[PW91] beta-SiC, at 5 GPa: one-third of the trace of the high-frequency dielectric tensor = 6.903, orientationally averaged refractive index in the long-wavelength limit = 2.627, optical anisotropy Δn (n_e − n_o) = 0.000; vs lab value: SiC (3C, F-43m) at ambient pressure: electronic permittivity = 6.52 (300 K); SiC (3C, zincblende, F-43m) at ambient pressure: refractive index = 2.7 (298 K); SiC (α (4H or 6H)) at ambient pressure: size of the birefringence = 0.043 (single crystal, at 589 nm)
[PBE] Ag2SeBr6 in Fm-3m, cubic (remark: doubtful): one-third of the trace of the high-frequency dielectric tensor = 6.449, orientationally averaged refractive index in the long-wavelength limit = 2.539
[PBE] ScGaAl2N4 in P4mm, -2% uniaxial strain along [100] (remark: doubtful): one-third of the trace of the high-frequency dielectric tensor = 9.275, orientationally averaged refractive index in the long-wavelength limit = 3.046
[PBE] Ga2CS in R3m, -1% uniaxial strain along [0001] (remark: doubtful): one-third of the trace of the high-frequency dielectric tensor = 8.273, orientationally averaged refractive index in the long-wavelength limit = 2.876
[PBEsol] gamma-CuI in F-43m, cubic, -1.5% biaxial strain in the (111) plane (remark: doubtful): one-third of the trace of the high-frequency dielectric tensor = 6.705, orientationally averaged refractive index in the long-wavelength limit = 2.589; vs lab value: unstrained CuI (F-43m): electronic permittivity = 4.84, refractive index = 2.346 (at 589.3 nm)
[PBEsol] InSc2BN4 in Cm (remark: doubtful): one-third of the trace of the high-frequency dielectric tensor = 8.195, orientationally averaged refractive index in the long-wavelength limit = 2.863
[LDA] marcasite FeS2 in Pnnm, +1% biaxial strain in the (001) plane (remark: doubtful): one-third of the trace of the high-frequency dielectric tensor = 21.02, orientationally averaged refractive index in the long-wavelength limit = 4.584; vs lab value: unstrained FeS2 (Pa-3): electronic permittivity = 21.32 (infrared reflectivity oscillator fit), refractive index = 3.07
[PBEsol] wurtzite AlSb in P63mc (remark: doubtful): one-third of the trace of the high-frequency dielectric tensor = 11.68, orientationally averaged refractive index in the long-wavelength limit = 3.417; vs lab value: AlSb (cubic, F-43m): electronic permittivity = 10.2; AlSb (zincblende, F-43m): refractive index = 3.4 (at 785 nm)
[PBEsol] CdZnSSe in Pmm2, orthorhombic, at 1 GPa (remark: doubtful): one-third of the trace of the high-frequency dielectric tensor = 7.038, orientationally averaged refractive index in the long-wavelength limit = 2.653
[PBEsol] BN in F-43m, +2.4% uniaxial strain along [110]: one-third of the trace of the high-frequency dielectric tensor = 4.662; vs lab value: unstrained BN (cubic, F-43m): electronic permittivity = 4.5 (300 K)
[PBEsol] Y2ScInN4 in R3m, rhombohedral, -3% biaxial strain in the (0001) plane (remark: doubtful): one-third of the trace of the high-frequency dielectric tensor = 10.76, orientationally averaged refractive index in the long-wavelength limit = 3.280
[PBEsol] ZnO, at 4 GPa (remark: doubtful): one-third of the trace of the high-frequency dielectric tensor = 5.542; vs lab value: ZnO (wurtzite, P63mc) at ambient pressure: electronic permittivity = 3.75